Simulation summary

Crystal & Space group & Case & Theory & Remark & Result & measured \\
\hline
Fe9Pt2Ge & Cmmm, No. 65 & uniaxial strain ∥ [100]: -0.5% & PBE & - & D(E) averaged from about 0.4 eV below to about 0.4 eV above E_F 0.969 states/eV per atom; degree of spin polarisation around E_F -39.45 %; highest spin magnetic moment among all atomic sites 2.648 μ_B; strain energy E_s 0.166 meV per atom; applied uniaxial stress (σ > 0 for tension) -0.851 GPa & - \\
B2 NiAl & Pm-3m & +2.4% uniaxial strain along [001] & EAM (force field) & - & volume per atom 11.4 Å3/atom & unstrained NiAl (Pm-3m): volume 11.96 Å³/atom (diffraction) \\
MgZnO2 & P3m1, No. 156 & P3m1 ordered phase, 50% dissimilar pairs & HSE06@PBE & - & theoretical energy band gap 3.47 eV & Mg0.5Zn0.5O (alloy): band gap 4.5 eV (film, metastable solid solution) \\
InAu7O4 & C2/m, No. 12 & - & SevenNet-l3i5 (machine-learned potential) & doubtful: it relaxed to a cell whose proportions differ from the given one's by over 8% & volume per atom 17.5 Å3/atom & - \\
GeSi5N8 & Pm, No. 6 & +1.5% equibiaxial strain in (001), other strain components zero & GFN1-xTB (tight binding) & - & hole effective mass (harmonic mean over directions) 1.856 mₑ; strain energy E_s 6.754 meV per atom; average in-plane stress (tensile positive) 6.045 GPa & - \\
CaZrPb2Si2 & Imm2, No. 44 & - & PBE & - & formation energy -0.05 eV/atom & - \\
zinc blende ZnTe & - & +1% equibiaxial strain in (001), other strain components zero & HSE06@PBE & - & theoretical E_g (direct) 1.769 eV & unstrained ZnTe (zincblende, F-43m): band gap 2.3 eV \\
B3N2P & Imm2, No. 44 & [001], [100] shear strain component = +1.5% & HSE06@PBE & - & theoretical energy band gap 1.66 eV & - \\
Hf2Ti2CN3 & Cm, No. 8 & (001) biaxial strain, ε = +0.8% & revTPSS & - & D(E) averaged from about 0.2 eV below to about 0.2 eV above E_F 0.355 states/eV per atom & - \\
Th2N2BrCl & P21/m, No. 11 & (001) biaxial strain, ε = +1.5% & r2SCAN & doubtful & hole effective mass (harmonic mean over directions) 1.149 mₑ & - \\
Mg2CdZnS4 & P3m1, No. 156 & - & PET-OMAD-S+D3(BJ) (machine-learned potential) & - & elastic constant C44 14.91 GPa; Hill-averaged Poisson ratio 0.371; v_L (polycrystal) 5.107 km/s; aggregate shear-wave velocity V_S 2.309 km/s; θ_D from elastic constants 278.5 K & - \\
Zn2TiGeO6 & R3, No. 146 & at the lattice parameters of Zn2SnGeO6 & PBE & - & theoretical E_g (direct) 2.615 eV & - \\
InGa3N4 & P3m1, No. 156 & - & r2SCAN & - & lowest q = 0 optical phonon frequency ν_opt (minus sign if imaginary) 80.32 cm⁻¹ & - \\
Sr2ScMn3O7 & Pmmm & - & PBE+U & - & volume per atom 13.3 Å3/atom & - \\
GaAlAsSb & P3m1, No. 156 & - & PET-MAD-S 1.6 (machine-learned potential) & without LO-TO splitting & highest-frequency Γ mode without LO–TO splitting 355 cm⁻¹ & - \\
Ti2Pt2GeSi & R3m & -1% biaxial strain in the (11-20) plane & GLLB-SC & doubtful: the pseudopotential, basis or grid may have caused an error & electron effective mass 0.54 mₑ & - \\
WC & Cmcm, No. 63 & - & PBEsol & - & longest C–X distance (X = first-shell neighbor) 2.172 Å & - \\
SnSi2Ge3 & I-4m2, No. 119 & - & GW (G0W0 from PBE) & - & theoretical E_g (direct) 0.733 eV & - \\
cubic BaCl2 & Fm-3m, No. 225 & - & PBE+D3(BJ) & - & mass density 3.577 g/cc; mean nearest-neighbor separation 3.155 Å; lattice constant a 7.286 Å; shortest interatomic distance involving Ba 3.155 Å & a = 7.34 Å (fluorite); BaCl2 (Pnma): density 3.9 g/cm³ (given as relative density) \\
CaMnAsBr & Pmm2 & - & MACE-MPA-0 (machine-learned potential) & not the ground state & volume per atom 25.6 Å3/atom & - \\
HgMgSeTe & Pmm2, No. 25 & - & mBJ & - & theoretical E_g (direct) 1.156 eV & - \\
CdHgZn2S4 & Cm, No. 8 & (010) biaxial strain, ε = -3.6% & PBE & - & hole effective mass (harmonic mean over directions) 0.335 mₑ; strain energy E_s 18.02 meV per atom; average in-plane stress (tensile positive) -3.220 GPa & - \\
spinel Hf3N4 & - & - & PBE & - & theoretical E_g (direct) 1.095 eV & Hf3N4 (I-43d): band gap 2.05 eV (soft X-ray absorption and emission spectroscopy) \\
Mg8S7Se & P3m1, No. 156 & - & PET-OMat-S (machine-learned potential) & - & volume per atom 23.6 Å3/atom & - \\